PET-MAD-S 1.6 (machine-learned potential) run on Tl3VSe4 (I-43m) finished: V/N = 30.1 Å3/atom
RPBE run on MoTaN2 (P63/mmc, #194) finished: density of states within about 0.2 eV of the Fermi energy = 0.282 states/eV per atom
PBE run on cubic BAs finished: V/N = 14.0 Å3/atom [lab value: volume 13.63 Å³/atom (diffraction)]
PBEsol run on NbTaN2 (P4/mmm, #123) (remark: without LO-TO splitting) finished: highest-frequency Γ mode without LO–TO splitting = 493 cm⁻¹
PBEsol run on RuKF6 (R-3m, #166) finished: largest single-site spin moment (m_max) = 2.067 Bohr magnetons
PBE run on cubic ZnS, at a pressure of 10 GPa finished: average electron effective mass = 0.19 m_0 [lab value: ZnS (F-43m) at ambient pressure: electron mass 0.2 m_e (infrared cyclotron resonance in pulsed fields)]
PBEsol run on MoSi3C4 (P3m1, #156) finished: density of states within about 0.2 eV of the Fermi energy = 0.170 states/eV per atom, isotropic shear modulus μ (Hill approximation) = 142.4 GPa, Hill Young's modulus EH = 352.7 GPa, C11 = 444.0 GPa, C12 = 135.8 GPa, C13 = 88.00 GPa
PBEsol run on Ca2PI (R-3m, #166), (11-20) in-plane biaxial strain of -1.6% (remark: without LO-TO splitting) finished: highest-frequency Γ mode without LO–TO splitting = 269 cm⁻¹
MS2 run on wurtzite CdS finished: calculated band-gap energy = 1.51 eV [lab value: band gap 2.4 eV (bulk)]
PBEsol run on Ti2ScB6 (R-3m, #166) finished: compression modulus = 242 GPa
PBE run on HfTi2ZrN4 (P4mm, #99), keeping the ZrTi2NbN4 lattice finished: calculated band-gap energy = 0.00 eV
PBEsol run on cubic Ag2O (Pn-3m, #224), at a pressure of 6 GPa finished: C11 = 114.8 GPa, C12 = 119.7 GPa, C44 = -9.19 GPa
MACE-MPA-0 (machine-learned potential) run on YInN2 (P3m1) finished: C44 = 45.47 GPa, νH = 0.325, aggregate compressional wave velocity VP = 5.508 km s⁻¹, polycrystalline transverse sound velocity = 2.806 km s⁻¹, Debye temperature from elastic constants = 362.1 K
r²SCAN run on ZrNi2Ti (Fm-3m, #225) (remark: without LO-TO splitting) finished: highest-frequency Γ mode without LO–TO splitting = 229 cm⁻¹
GLLB-SC run on SnPbTe2 (R-3m, #166) finished: calculated minimum direct band gap = 0.653 eV
PBE0@PBE run on rock-salt CaSe (Fm-3m), at 2 GPa finished: calculated minimum direct band gap = 4.769 eV [lab value: CaSe (Fm-3m) at ambient pressure: smallest direct gap 4.9 eV]
PBEsol run on AlGa2NAs2 (I-4m2, #119), (001) in-plane biaxial strain of +1% finished: calculated band-gap energy = 0.00 eV
PBE run on AuCd-type PtMo (remark: doubtful: the average over energy may be far from the value at the Fermi level itself, and can even change the other way) finished: density of states within about 0.2 eV of the Fermi energy = 0.758 states/eV per atom
PBEsol run on NiAs-type SnPt, at a pressure of 6 GPa finished: C13 = 121.8 GPa, C33 = 354.1 GPa, C44 = 78.28 GPa, νH = 0.373, aggregate compressional wave velocity VP = 4.253 km s⁻¹, polycrystalline transverse sound velocity = 1.912 km s⁻¹
PBE+D3(BJ) run on BN (F-43m, #216), (001) in-plane biaxial strain of -3% finished: calculated band-gap energy = 4.10 eV [lab value: unstrained BN (cubic, F-43m): band gap 6.1 eV (single crystal, indirect, absorption onset, reflectance and transmittance)]
r²SCAN run on Al5CuMoW (P4/mmm, #123) finished: V/N = 14.5 Å3/atom
PET-OMat-S (machine-learned potential) run on RuTi2C2N (P-3m1) finished: lowest Γ-point phonon frequency excluding acoustic modes (imaginary reported as negative) = 112.1 cm⁻¹
PBE run on Ga3Ta (I4/mmm, #139), (001) in-plane biaxial strain of -1.2% finished: V/N = 15.9 Å3/atom [lab value: unstrained Ga3Ta (I4/mmm): volume 16.05 Å³/atom (diffraction)]
SevenNet-0+D3(BJ) (machine-learned potential) run on CdCS3 (R-3c, #167) finished: compression modulus = 55 GPa